Computed values

WGeSi in I4mm by PBE → volume 14.6 Å3/atom
In3GaSe4 in P1 by PBE+D3(BJ) → volume 25.0 Å3/atom
PtCu2Al2 in C2/m by PBE → volume 13.7 Å3/atom
K2H6SnO6 in R-3 by LDA → volume 9.5 Å3/atom; vs observed: volume 10.55 Å³/atom (diffraction)
Nb4Ta2C3 in C2/m by PBE → volume 14.1 Å3/atom
Sn2SbCl in R-3m by MACE-MPA-0 (machine-learned potential) → volume 30.6 Å3/atom
BGa2Al3Sb6 in Cm by PBEsol → volume 26.9 Å3/atom
WC-type NbN in P-6m2 by PBEsol → volume 10.6 Å3/atom; vs observed: volume 10.44 Å³/atom (diffraction)
Pt3PdBi8 in R-3 by PBE → volume 26.5 Å3/atom
Mg3Cd5Zn2S6Se4 in P1 by PET-OMat-S (machine-learned potential) → volume 25.3 Å3/atom
In2GaAs3 in Imm2 by PBEsol → volume 26.3 Å3/atom
NiCu4 in C2/m by PBE → volume 11.7 Å3/atom
CdHgTe2 in P-4m2 by LDA → volume 32.9 Å3/atom
Sn4Ge3C in P-43m by r2SCAN → volume 25.2 Å3/atom
Mn6AlGaC2 in Fm-3m by PBE → volume 11.1 Å3/atom
PbSn3O8 in Cmmm by PET-MAD-S 1.6 (machine-learned potential) → volume 12.6 Å3/atom
ZrReSi in P-62m by PBEsol → volume 15.7 Å3/atom
Ti2N2O in Cmc21 by SevenNet-0 (machine-learned potential) → volume 16.5 Å3/atom
YGa2 in P6/mmm by PBE → volume 21.3 Å3/atom; vs observed: volume 21.05 Å³/atom (diffraction)
AlGaP2 in Cm by PET-MAD-S 1.6 (machine-learned potential) → volume 20.8 Å3/atom
MgV2O6 in C2/m by PET-MAD-S 1.6 (machine-learned potential) → volume 13.3 Å3/atom
RbNiFeAs2 in I-4m2 by PBE → volume 21.1 Å3/atom
Na3LiTa2Nb2O12 in Cm by SevenNet-0+D3(BJ) (machine-learned potential) → volume 16.1 Å3/atom
Sr2Fe4P3Br3 in Amm2 by PET-OMat-S (machine-learned potential) → volume 22.2 Å3/atom